DFT results

Sn<sub>3</sub>Si<sub>2</sub>GeS<sub>12</sub> in #3, pressurized to 2.5 GPa by DFT-PBE => unit cell dimension a 7.143 angstrom, lattice constant b 5.860 angstrom, c-axis length 10.14 angstrom, crystal density 3.401 g/cm3, ⟨d<sub>NN</sub>⟩ 2.235 angstrom, average distance from the S site to its first coordination shell 2.451 angstrom
ordered Ba<sub>0.5</sub>Sr<sub>0.5</sub>Pt<sub>5</sub> in #191, -1% isotropic strain within the (0001) plane by PET-MAD-S 1.6 (machine-learned potential) => mean atomic volume 19 Å^3/atom
K<sub>2</sub>CuPCl<sub>6</sub> in #225 by rev-vdW-DF2 => mean atomic volume 24 Å^3/atom
Si2CO6 in C2, -2% uniaxial strain along [010] by DFT-PBE => mean atomic volume 11 Å^3/atom
InAlO<sub>3</sub> (indium aluminum oxide) in #221, pressurized to 9 GPa by DFT-PBE => DOS within ~0.2 eV of E<sub>F</sub> 0.227 states/eV per atom
ordered Mg<sub>0.5</sub>Zn<sub>0.5</sub>O in #8, +1.5% isotropic strain within the (001) plane by PET-OMAD-S+D3(BJ) (machine-learned potential) => mean atomic volume 12 Å^3/atom
ordered GaP<sub>0.5</sub>Sb<sub>0.5</sub> in #115 by DFT-PBE => bulk elastic modulus 55 GPa
Zr<sub>2</sub>NbCN<sub>2</sub> in #71, keeping the Ti<sub>2</sub>NbCN<sub>2</sub> lattice by WC => calculated E<sub>gap</sub> 0.0 eV
ordered Na<sub>2</sub>MgSe<sub>0.5</sub>S<sub>1.5</sub> in #38 by DFT-PBEsol => total energy with respect to the Fmm2-ordered phase 1.378 meV per atom
rock-salt titanium nitride in #225, +1% isotropic strain within the (001) plane by MEAM (force field) => wavenumber of the lowest-lying optical phonon at the Brillouin zone centre (negative if imaginary) 446.5 cm^-1
Cs<sub>3</sub>CoBr<sub>5</sub> (cesium cobalt bromide) in #140, -2% isotropic strain within the (001) plane by DFT (LDA) => mean atomic volume 34 Å^3/atom; vs lab value: unstrained Cs3CoBr5 (I4/mcm): volume 37.39 Å³/atom (diffraction)
Fe2Pt2PdNi3 in Pmm2 by DFT-r2SCAN => DOS within ~0.2 eV of E<sub>F</sub> 0.584 states/eV per atom, spin polarization P close to the Fermi level -54.66 %, max. atomic spin moment m<sub>s</sub> 3.365 μ_B
Pb<sub>2</sub>YTaS<sub>6</sub> (lead yttrium tantalum sulfide) in #12 by SevenNet-l3i5 (machine-learned potential) => bulk elastic modulus 63 GPa
ordered CdS<sub>0.4</sub>Se<sub>0.4</sub>Te<sub>0.2</sub> in #119, -4.5% strain applied along the [001] axis by DFT-PBEsol => hole effective mass m<sub>h</sub>* harmonically averaged over directions 0.187 m0, E<sub>strain</sub> 3.894 meV per atom, uniaxial tensile stress (negative in compression) -0.924 GPa
TaWS<sub>2</sub>Se<sub>2</sub> in #156 by PBE+D3(BJ) => mean atomic volume 19 Å^3/atom
Sr<sub>3</sub>Ru<sub>2</sub>O<sub>7</sub> (bilayer strontium ruthenate) in #139, uniaxially strained by +2% along [100], zero transverse strain by DFT-PBE => ⟨d<sub>NN</sub>⟩ 2.144 angstrom, shortest Sr–neighbor distance in the first coordination shell 2.465 angstrom, longest Sr–X distance (X = first-shell neighbor) 2.847 angstrom